Calculated properties

Crystal & Space group & Case & Functional & Average volume per atom [Å³ per atom] & experiment \\
\hline
akimotoite (magnesium metasilicate) & - & - & DFT-PBE & 9.0 & volume = 8.75 Å³/atom (diffraction) \\
silicon carbide & P-6m2, #187 & - & non-SCC DFTB (tight binding) & 11.6 & SiC (24-layer polytype, R3m): volume = 10.37 Å³/atom (diffraction) \\
BaSrHfNbO6 & I-4m2, #119 & - & MACE-MPA-0 (machine-learned potential) & 14.3 & - \\
LaRh2As2 & P4/nmm & - & DFT-PBE & 18.9 & - \\
ZnSnCSe & I212121, #24 & uniaxially strained by -1.5% along [010] & PBEsol+U & 18.7 & - \\
orthorhombic barium fluoride & - & - & DFT-PBE & 18.7 & BaF2 (Fm-3m): volume = 19.86 Å³/atom (diffraction) \\
NiPt2 & Fm-3m, #225 & - & MACE-MPA-0 (machine-learned potential) & 16.0 & - \\
β-quartz silicon dioxide & - & - & BKS (force field) & 13.8 & volume = 13.23 Å³/atom (diffraction) \\
Au & Fm-3m & - & DFT-r2SCAN & 17.6 & volume = 16.96 Å³/atom (diffraction) \\
InGa2P3 & R3, #146 & under 1.5 GPa & PET-OMAD-S (machine-learned potential) & 21.4 & - \\
antimony & Im-3m, #229 & - & MS2 & 25.4 & Sb (R-3m): volume = 29.96 Å³/atom (4 K, diffraction) \\
K2PbCuI6 & Fm-3m & - & DFT-PBEsol & 39.2 & - \\
L12 ScPd3 & Pm-3m, #221 & - & DFT-PBE & 16.1 & volume = 15.50 Å³/atom (diffraction) \\
1T-platinum diselenide & P-3m1, #164 & (0001) biaxial strain, ε = -2% & rev-vdW-DF2 & 20.9 & unstrained PtSe2 (P-3m1): volume = 20.18 Å³/atom (diffraction) \\
cubic perovskite LaScO3 & Pm-3m & - & MACE-MPA-0 (machine-learned potential) & 13.5 & LaScO3 (Pnma): volume = 13.31 Å³/atom (diffraction) \\
zinc-blende gallium bismuthide & - & - & PET-OMAD-S (machine-learned potential) & 31.6 & - \\